Calculated properties

WVSSe2Te [P3m1] by rev-vdW-DF2 -> ΔHf -0.56 eV/atom
YScAu2Si2 [#156] by PET-MAD-S 1.6 (machine-learned potential) -> min. optical phonon freq. at Γ (imag. as negative) 73.80 cm-1
LiGaMn2O6 [#146], spins alternating (0001) planes by r²SCAN -> net magnetic moment μ 0.00 μB/atom
Sr2Hg3ZnGa4 [#115] by r²SCAN -> ΔHf -0.38 eV/atom
InGa2Al2P5 [#119], -1.5% biaxial strain in the (001) plane by PBEsol -> min. optical phonon freq. at Γ (imag. as negative) 67.43 cm-1
V5Te8 [#12] by PBEsol+DMFT -> largest screened d-shell local moment in the paramagnetic phase 2.288 Bohr magnetons, max. d-shell μ_inst 2.696 Bohr magnetons
chalcopyrite copper gallium disulfide [#122], -1.2% biaxial strain in the (110) plane by PBEsol -> cell volume per atom 18.0 Å^3/atom [expt.: unstrained CuGaS2 (I-42d): volume = 18.75 Å³/atom (diffraction)]
HfMnGaC [#187], spins ferromagnetic by MVS -> net magnetic moment μ 0.58 μB/atom
MgPbZn2Te4 [Amm2], on the lattice of MgCdZn2Te4 by EV93 -> electron band mass 0.22 m0
Zr4Pd4In2BiSb [I-4], +1.5% biaxial strain in the (001) plane, other dimensions held by r²SCAN -> E_strained − E_unstrained 8.083 meV/atom, average of the two in-plane principal stresses (tension taken as positive) 3.842 GPa
Co3CuN [#221] by LDA (remark: doubtful) -> min. optical phonon freq. at Γ (imag. as negative) 146.4 cm-1
niobium disulphide (NbS2) [#205] by LDA (VWN) (remark: doubtful: it includes the strain energy of another functional's geometry) -> energy relative to the R3m phase 407.4 meV/atom